Computed values

Q: What does r²SCAN+rVV10 give for Cs3KTl2H6 (P-3m1)?
A: The electron mass (in the ab plane) is 0.38 m_e and the electron mass (along c) is 0.43 m_e.

Q: What does r2SCAN give for Ge2 Hf1 Pd7 (I4/mmm)?
A: The interband ε2 (0.5 eV) is 17, the interband ε2 (0.75 eV) is 22, the interband ε2 (1 eV) is 15, the interband ε2 (1.25 eV) is 18, the interband ε2 (1.5 eV) is 22 and the interband ε2 (2 eV) is 32.

Q: What does r²SCAN+U give for Bi12CoO20 sillenite?
A: The electrons per atom (filled shells, O 2p) is 5.0 and the band centre from the valence band top (filled shells, O 2p) is -2.50 eV.

Task: estimate the r2SCAN result for Ir2 Sr1 Ti1 Zr1 (I-4m2).
Answer: states at the Fermi level per eV per atom of its element (Sr 4d) 0.55, states at the Fermi level per eV per atom of its element (Zr 4d) 0.97, states at the Fermi level per eV per atom of its element (Ti 3d) 1.48 and states at the Fermi level per eV per atom of its element (Ir 5d) 0.21

Task: estimate the r2SCAN result for Ba3 Mg4 Si4 (Immm).
Answer: interband ε2 (0.5 eV) 1.7, interband ε2 (0.75 eV) 4.1, interband ε2 (1 eV) 4.7, interband ε2 (1.25 eV) 7.9, interband ε2 (1.5 eV) 13 and interband ε2 (2 eV) 22

Q: What does r²SCAN+U+rVV10 shifted to the HSE06 gap give for Cl6 Na1 Ti1 Tl2 (P-1)?
A: The refractive index at long wavelengths is 1.92, the electronic permittivity is 3.70, the refractive index at 589 nm is 1.98, the birefringence at long wavelengths is 0.009, the birefringence at 589 nm is 0.011 and the Abbe number is 24.

Q: What does r2SCAN give for F4 Ga1 K1 (Cmcm)?
A: The volume is 14.7 Å³/atom.
In experiments on F4 Ga1 K1 (Pnma), the volume is 14.56 Å³/atom (diffraction).

Q: What does r²SCAN+rVV10 give for Co1 Pd2 Se6 (C2/m)?
A: The interband ε2 (0.5 eV) is 17, the interband ε2 (0.75 eV) is 19, the interband ε2 (1 eV) is 23, the interband ε2 (1.25 eV) is 27, the interband ε2 (1.5 eV) is 21 and the interband ε2 (2 eV) is 21.